Simulation summary

Calculations on fcc copper (under biaxial strain of +1.5% in the (001) plane) with DFT (PBEsol) yield a N(E) within ~0.2 eV of E<sub>F</sub> of 0.299 states/eV per atom, an average Fermi velocity of 10.84 10⁵ m/s, an unscreened plasma energy averaged over polarisation directions of 9.044 eV, an intraband plasma energy for polarisation parallel to the basal plane of 9.053 eV, a Drude plasma frequency for light polarized along c of 9.026 eV and a bulk resistivity × MFP, directional mean of 6.566 10⁻¹⁶ Ω m². Experimentally, unstrained Cu (Fm-3m) has a plasma energy of 8.4 eV (300 K, infrared Drude fit), a plasma energy of 8.8 eV (Drude fit to optical data) and a plasma energy of 8.76 eV (Drude fit to optical data).
Calculations on CaZn2Sb2 (space group P-3m1) (at 6 GPa) with TPSS yield a N(E) within ~0.2 eV of E<sub>F</sub> of 0.040 states/eV per atom.
With DFT (r2SCAN), we obtain for CsCl-type YAu a N(E) within ~0.2 eV of E<sub>F</sub> of 0.526 states/eV per atom, an average Fermi velocity of 6.905 10⁵ m/s, an unscreened plasma energy averaged over polarisation directions of 5.540 eV and a bulk resistivity × MFP, directional mean of 12.19 10⁻¹⁶ Ω m².
Calculations on KRh<sub>2</sub>P<sub>2</sub> (space group #139) with DFT-LDA yield a N(E) within ~0.2 eV of E<sub>F</sub> of 0.284 states/eV per atom.
Calculations on strontium subnitride (space group #166) with DFT (PBEsol) yield a N(E) within ~0.2 eV of E<sub>F</sub> of 0.328 states/eV per atom, an average Fermi velocity of 4.583 10⁵ m/s, a G<sub>H</sub> of 11.12 GPa, a Hill-averaged Young's modulus of 29.39 GPa, a C11 of 75.09 GPa and a C12 of 23.36 GPa.
Calculations on NiCu3 (space group Pm-3m) with DFT (PBE) yield a N(E) within ~0.2 eV of E<sub>F</sub> of 0.572 states/eV per atom.
Calculations on B1 scandium arsenide (at 8 GPa) with PW91 yield a N(E) within ~0.2 eV of E<sub>F</sub> of 0.129 states/eV per atom.
Calculations on CuAl3 (space group I4/mmm) with DFT-LDA yield a N(E) within ~0.2 eV of E<sub>F</sub> of 0.352 states/eV per atom and an average Fermi velocity of 12.01 10⁵ m/s.
Calculations on WHfN<sub>2</sub> (space group #187) (in the WMoN<sub>2</sub> lattice) with WC yield a N(E) within ~0.2 eV of E<sub>F</sub> of 0.185 states/eV per atom and an average Fermi velocity of 3.127 10⁵ m/s.
With DFT (r2SCAN), we obtain for L12 LaPd3 (space group Pm-3m) a N(E) within ~0.2 eV of E<sub>F</sub> of 0.226 states/eV per atom, an unscreened plasma energy averaged over polarisation directions of 4.620 eV and a bulk resistivity × MFP, directional mean of 18.97 10⁻¹⁶ Ω m².
Calculations on MoB (space group P-6m2) (on the lattice of MoC) with DFT (PBE) yield a N(E) within ~0.2 eV of E<sub>F</sub> of 0.822 states/eV per atom and an average Fermi velocity of 4.596 10⁵ m/s.
With WC, we obtain for body-centered cubic potassium metal a N(E) within ~0.2 eV of E<sub>F</sub> of 0.735 states/eV per atom, an average Fermi velocity of 8.367 10⁵ m/s, an unscreened plasma energy averaged over polarisation directions of 4.229 eV and a bulk resistivity × MFP, directional mean of 21.75 10⁻¹⁶ Ω m². In the lab, it shows a plasma energy of 3.9 eV.
Calculations on CaSn (space group #63) (in the BaSn lattice) with DFT-LDA yield a N(E) within ~0.2 eV of E<sub>F</sub> of 0.530 states/eV per atom and an average Fermi velocity of 3.795 10⁵ m/s.
Calculations on LiCu2Al (space group Fm-3m) with DFT-LDA yield a N(E) within ~0.2 eV of E<sub>F</sub> of 0.267 states/eV per atom, an average Fermi velocity of 11.18 10⁵ m/s, a G<sub>H</sub> of 48.86 GPa, a Hill-averaged Young's modulus of 127.2 GPa, a C11 of 131.7 GPa and a C12 of 94.11 GPa.
Calculations on α-zirconium with DFT (r2SCAN) yield a N(E) within ~0.2 eV of E<sub>F</sub> of 0.822 states/eV per atom and an average Fermi velocity of 3.854 10⁵ m/s.
With DFT (PBEsol), we obtain for CsCl-type LuAu (under biaxial strain of +3% in the (001) plane) a N(E) within ~0.2 eV of E<sub>F</sub> of 0.486 states/eV per atom, an average Fermi velocity of 6.994 10⁵ m/s, an unscreened plasma energy averaged over polarisation directions of 5.802 eV, an intraband plasma energy for polarisation parallel to the basal plane of 5.888 eV, a Drude plasma frequency for light polarized along c of 5.624 eV and a bulk resistivity × MFP, directional mean of 11.71 10⁻¹⁶ Ω m².